{"formula": "CdCu2SiTe2Se2", "sg": "Fmm2", "xc": "HSEsol", "atomic volume [Å³ per atom]": 24.5}
{"formula": "AuRuTa2", "sg": "P4/mmm", "xc": "r²SCAN", "formation energy from the elements [eV atom⁻¹]": -0.23}
{"formula": "Mn4Si3", "sg": "Cmcm", "xc": "r²SCAN", "atomic volume [Å³ per atom]": 11.5}
{"formula": "WMgNa4O6", "sg": "C2/m", "xc": "r2SCAN+rVV10", "B_0 [GPa]": 92}
{"formula": "Sc2Ti2O7", "sg": "C2/m", "xc": "GW (G0W0@r2SCAN)", "computed band gap E_g [eV]": 6.03}
{"formula": "TaBa2O5", "sg": "P1", "xc": "r²SCAN", "crystal density [g/cm³]": 6.97, "energy relative to the most stable decomposition products [meV/atom]": 21, "cohesive energy E_c [eV atom⁻¹]": 6.32}
{"formula": "Cr2BeN3", "sg": "Cmc21", "xc": "PBEsol", "atomic volume [Å³ per atom]": 8.6}
{"formula": "NbRuGaO6", "sg": "P-1", "xc": "r2SCAN+U", "computed E_g^dir [eV]": 1.75}
{"formula": "TcV2Ti7Na2O22", "sg": "R-3", "xc": "r2SCAN+U", "crystal density [g/cm³]": 4.25, "energy relative to the most stable decomposition products [meV/atom]": 123}
{"formula": "indium bismuthide", "sg": "P42/mnm", "experiment": "InBi (P4/nmm): volume = 29.88 Å³/atom (diffraction)", "xc": "r2SCAN+rVV10", "atomic volume [Å³ per atom]": 40.0}
{"formula": "brezinaite (Cr3S4)", "sg": "C2/m", "experiment": "density = 4.16 g/cm³", "xc": "r²SCAN", "crystal density [g/cm³]": 4.02, "energy relative to the most stable decomposition products [meV/atom]": -10, "DOS(E_F) [per eV per atom]": 0.19}
{"formula": "CuKS", "sg": "I4/mmm", "xc": "r2SCAN+rVV10", "net magnetic moment μ [μB per atom]": 0.00}
{"formula": "MoAg2O5", "sg": "I41/a", "xc": "r2SCAN+U", "formation energy from the elements [eV atom⁻¹]": -1.04}
{"formula": "(-111) Fe5Mn2 surface", "sg": "P-1", "xc": "r²SCAN", "surface energy [J/m2]": 2.24}
{"formula": "Ni2TcB2", "sg": "Pmmm", "xc": "r²SCAN", "modulus of rigidity [GPa]": 111.9, "E-modulus [GPa]": 298}
{"formula": "MnLi2O2", "sg": "I-42d", "xc": "HSE06", "maximum local magnetic moment [Bohr magnetons]": 3.91, "J_s [T]": 0.00, "energy change from FM to the most stable non-FM ordering [meV per magnetic atom]": -149}
{"formula": "(011) PtNi surface", "sg": "Pmma", "xc": "r²SCAN", "surface energy [J/m2]": 1.89}
{"formula": "TiGd3O6", "sg": "R-3", "xc": "r2SCAN+U", "crystal density [g/cm³]": 7.10, "energy relative to the most stable decomposition products [meV/atom]": 21}
{"formula": "Ge2Bi5", "sg": "C2/m", "xc": "r2SCAN+rVV10", "crystal density [g/cm³]": 8.26, "energy relative to the most stable decomposition products [meV/atom]": 96, "cohesive energy E_c [eV atom⁻¹]": 2.88, "DOS(E_F) [per eV per atom]": 0.07}
{"formula": "Co2FeSe3", "sg": "P21/m", "xc": "r2SCAN+rVV10", "crystal density [g/cm³]": 5.66, "energy relative to the most stable decomposition products [meV/atom]": 49, "cohesive energy E_c [eV atom⁻¹]": 4.11}
{"formula": "MnSi2B2O8", "sg": "P-3", "case": "double counting: following, bands: pbesol, kelvin: 600", "xc": "PBEsol+DMFT at 600 K, paramagnetic", "PM-phase electronic gap within DMFT [eV]": 6.9, "largest long-time local moment (z component, paramagnetic DMFT) [Bohr magnetons]": 4.90, "largest DMFT instantaneous local moment m_inst along the spin quantisation axis [Bohr magnetons]": 4.91}
{"formula": "In3Pd2Co4Hf3", "sg": "I4/mmm", "xc": "r²SCAN", "formation energy from the elements [eV atom⁻¹]": -0.46}
{"formula": "Tm2Te", "sg": "P63/mmc", "xc": "PBEsol", "formation energy from the elements [eV atom⁻¹]": -0.75}
{"formula": "BeHgCu2O5", "sg": "P2", "xc": "r2SCAN+rVV10", "remark": "the magnetic order is undecided", "net magnetic moment μ [μB per atom]": 0.01}
{"formula": "AlScY2O6", "sg": "P21/c", "xc": "r²SCAN", "atomic volume [Å³ per atom]": 11.2}
{"formula": "zinc disulfide", "sg": "P63/mmc", "case": "scheme: MBD-FI, parts: layers", "xc": "HSE06+TS (on r2SCAN+rVV10's structures, with its gain from restacking)", "exfoliation energy from HSE06 with the Tkatchenko–Scheffler correction [meV/Å²]": 23.1}
{"formula": "CaAlO2", "sg": "P1", "xc": "r²SCAN", "formation energy from the elements [eV atom⁻¹]": -2.96}
{"formula": "SrRu2O4", "sg": "P4/mmm", "xc": "r²SCAN", "formation energy from the elements [eV atom⁻¹]": -1.50}
{"formula": "MoMnCo2", "sg": "P42/mmc", "xc": "r²SCAN", "formation energy from the elements [eV atom⁻¹]": 0.12}
{"formula": "BiAgF4", "sg": "I41/amd", "xc": "HSE06", "computed band gap E_g [eV]": 4.78}
{"formula": "V3O4", "sg": "Fmmm", "xc": "r2SCAN+U", "B_0 [GPa]": 200}
{"formula": "MoZn4N4", "sg": "Pmn21", "xc": "r²SCAN", "crystal density [g/cm³]": 5.83, "energy relative to the most stable decomposition products [meV/atom]": 70, "cohesive energy E_c [eV atom⁻¹]": 3.66, "DOS(E_F) [per eV per atom]": 0.05}